crystal & symmetry & case & functional & remark & result & expt. \\
\hline
trigonal ZrSi₃O₈ & P3m1 & fixed TiSi₃O₈ cell & DFT-LDA & - & computed direct gap E_g,dir 4.622 eV & - \\
zinc-blende hafnium carbide & - & - & DFT (PBEsol) & - & enthalpy of formation -0.29 eV per atom & HfC (NaCl type, Fm-3m): formation enthalpy -219 kJ/mol \\
MgAg2Cd & Fm-3m & - & DFT (PBEsol) & - & lowest zone-center optical phonon frequency (negative if imaginary) 93.65 cm^-1 & - \\
tetragonal Hf₅TiN₆ & P4/mmm & - & r2SCAN meta-GGA & - & computed electronic band gap 0.00 eV & - \\
hexagonal Pd₂Ge & P6₃/mmc & P = 2.5 GPa & DFT (PBEsol) & - & mean atomic volume 14.4 Å³/atom & - \\
orthorhombic SnTeO₄ & Cmmm & - & MACE-MPA-0+D3(BJ) (machine-learned potential) & - & K_0 175 GPa & - \\
hexagonal boron arsenide & P6₃mc & fixed BP cell & DFT (PBEsol) & - & Voigt–Reuss–Hill shear modulus 157.0 GPa; VRH Young's modulus 392.6 GPa; single-crystal elastic constant C11 499.9 GPa; single-crystal elastic constant C12 161.5 GPa; single-crystal elastic constant C13 113.6 GPa & unstrained BAs (cubic, F-43m): Young's modulus 388 GPa (single crystal); unstrained BAs (zincblende, F-43m): shear modulus 128 GPa (single crystal, averaged) \\
monoclinic RuNi₃Ge₂Si₂ & Pm & - & PET-OMat-S (machine-learned potential) & without LO-TO splitting & highest Γ-point phonon frequency 396 cm^-1 & - \\
AlTaO4 & I41/amd & - & PET-OMAD-S (machine-learned potential) & - & mean atomic volume 10.6 Å³/atom & AlTaO4 (C2/m): volume 11.73 Å³/atom (diffraction) \\
2H-tungsten diselenide & - & - & DFT-LDA & - & Voigt–Reuss–Hill shear modulus 48.51 GPa; VRH Young's modulus 116.1 GPa; single-crystal elastic constant C11 208.7 GPa; single-crystal elastic constant C12 40.92 GPa; single-crystal elastic constant C13 16.78 GPa & WSe2 (P63/mmc): Young's modulus 258.6 GPa (monolayer) \\
trigonal Al₆PAs₅ & P3m1 & - & DFT (PBE) & - & orientationally averaged effective hole mass (harmonic average) 0.298 mₑ & - \\
SrPdF4 & I4/mcm & - & DFT (PBE) & doubtful & orientationally averaged effective hole mass (harmonic average) 5.013 mₑ & - \\
GaSbSe3 & Immm & - & DFT (PBE) & - & calculated density 5.806 g/cc; mean nearest-neighbour distance 2.738 Å; unit-cell parameter a 3.935 Å; unit cell dimension b 5.715 Å; c lattice constant 21.79 Å; ⟨d_NN⟩ (Ga site, 6-fold coordination) 2.781 Å & - \\
H2CdGeO4 & Pm & -2% biaxial strain in the (001) plane & r2SCAN meta-GGA & - & orientationally averaged effective hole mass (harmonic average) 1.520 mₑ & - \\
trigonal NbWS₃Se & P3m1 & under biaxial strain of +3% in the (0001) plane & r2SCAN meta-GGA & - & computed electronic band gap 0.00 eV & - \\
cementite-type nickel carbide & - & - & r2SCAN meta-GGA & - & longest Ni–neighbour distance in the first coordination sphere 1.966 Å & - \\
rock-salt yttrium nitride & - & - & WC & - & enthalpy of formation -2.11 eV per atom & formation enthalpy -71.5 kcal/mol (fcc, 298 K) \\
monoclinic Mg₄HfSiO₈ & C2/m & ε = +2% along [010], all other strain components zero & DFT (PBE) & - & electron effective mass 0.40 mₑ & - \\
cubic Y₃Au₃Sb₄ & I4̄3d & - & DFT (PBEsol) & - & mean atomic volume 23.5 Å³/atom & volume 23.66 Å³/atom (diffraction) \\
tetragonal InBP₂ & P4̄m2 & - & r2SCAN meta-GGA & - & unit-cell parameter a 3.593 Å; c lattice constant 11.05 Å; calculated density 4.366 g/cc; mean nearest-neighbour distance 2.223 Å; shortest center-to-vertex distance in the In coordination polyhedron 2.458 Å; longest In–neighbour distance in the first coordination sphere 2.489 Å & - \\
monoclinic Hf₂WTiO₈ & C2/m & - & DFT (PBE) & - & enthalpy of formation -2.86 eV per atom & - \\
akimotoite (magnesium metasilicate) & - & - & DFT (PBE) & without LO-TO splitting & highest Γ-point phonon frequency 759 cm^-1 & highest zone-centre phonon 802 cm⁻¹ (powder, 293 K, Raman spectroscopy) \\
orthorhombic tantalum pentoxide & Pmmn & under biaxial strain of -1% in the (001) plane & DFT (PBE) & - & computed direct gap E_g,dir 3.093 eV & unstrained Ta2O5 (Amm2): band gap 4.0 eV (powder, diffuse reflectance) \\
Ba2LaIrO6 & R-3 & -1.2% biaxial strain in the (0001) plane & revPBE & - & electronic density of states near the Fermi level (within about 0.2 eV) 0.373 states/eV per atom; spin polarization near the Fermi level -92.10 %; largest local magnetic moment (spin contribution) 1.153 Bohr magnetons & - \\